Q: What does r²SCAN give for Rb$_5$AgP$_2$ (R$\bar{3}$m, rhombohedral)?
A: The volume is 34 Å³ per atom.

Task: estimate the HSE06+D3 result for As$_2$Te$_3$ (arsenic telluride) (P2$_1$/c, monoclinic).
Answer: volume 27 Å³ per atom
Experiment gives As2Te3 (C2/m) a volume of 28.45 Å³/atom (diffraction).

Q: What does r²SCAN+rVV10 give for Na3Ba13Ir4 (Im-3m)?
A: The volume is 46 Å³ per atom.

Q: What does r²SCAN give for ordered Ba$_4$Ga$_2$Hf$_{0.5}$Ti$_{0.5}$TeO$_{12}$ (R$\bar{3}$m, rhombohedral)?
A: The volume is 14 Å³ per atom.

Task: estimate the r²SCAN result for Pd$_3$AuB (Pm$\bar{3}$m, cubic).
Answer: volume 14 Å³ per atom

Task: estimate the r²SCAN+rVV10 result for CsLaThGeS$_2$ (P3m1, trigonal).
Answer: volume 31 Å³ per atom

Q: What does r²SCAN give for KAuC (Cmcm)?
A: The volume is 24 Å³ per atom.

Task: estimate the r²SCAN+rVV10 result for RbInTe$_2$ (I4/mcm, tetragonal).
Answer: volume 36 Å³ per atom

Task: estimate the r²SCAN result for Y$_2$CdGa$_3$Ge (P2$_1$/m, monoclinic).
Answer: volume 21 Å³ per atom

Q: What does r²SCAN give for rhombohedral lanthanum gallate?
A: The volume is 12 Å³ per atom.
As measured, it has a volume of 11.91 Å³/atom (diffraction).

Task: estimate the r²SCAN result for PbMg$_3$Mo$_6$O$_{16}$ (R$\bar{3}$m, rhombohedral).
Answer: volume 13 Å³ per atom

Task: estimate the r²SCAN+rVV10 result for Al2TiS4 (P-3m1).
Answer: volume 20 Å³ per atom

Task: estimate the r²SCAN result for TiWFe4BeSi (I41md).
Answer: volume 11 Å³ per atom

Task: estimate the r²SCAN result for AlTi$_3$N$_4$ (Pm$\bar{3}$m, cubic).
Answer: volume 9 Å³ per atom

Task: estimate the r²SCAN0 result for Ca$_{15}$NiO$_{16}$ (Immm, orthorhombic).
Answer: volume 13 Å³ per atom

Task: estimate the HSE06 result for NaAgAl$_2$F$_8$ (P2$_1$/m, monoclinic).
Answer: volume 12 Å³ per atom